Computed values

Formula  Symmetry  Case  Theory  Remark  Result  measured
M-YTaO<sub>4</sub>  -  -  DFT-LDA  doubtful: it includes the strain energy of another functional's geometry  enthalpy of formation -3.65 eV atom⁻¹  formation enthalpy = -2067 kJ/mol, or -3.571 eV/atom (powder, 298 K, oxide melt solution calorimetry)
V<sub>3</sub>Ni<sub>4</sub>Si<sub>4</sub>  Immm  substitutional Ge on the Si site (Ge<sub>Si</sub>) (8-fold site), 1 in 12  HSE06 hybrid DFT  -  N(E) within ~0.4 eV of E<sub>F</sub> 0.266 states/eV per atom; spin polarisation near the Fermi level 2.10 %; largest local spin magnetic moment μ<sub>spin</sub> 2.060 μ_B  -
Ba2NiSbO6  Fm-3m  -  optB88-vdW  -  enthalpy of formation -2.13 eV atom⁻¹  -
RuAgO<sub>3</sub>  Pmmm  neutral O-site vacancy (V<sub>O</sub>) (4-fold site), 30-atom cell  GGA-PBEsol  -  N(E) within ~0.4 eV of E<sub>F</sub> 0.542 states/eV per atom  -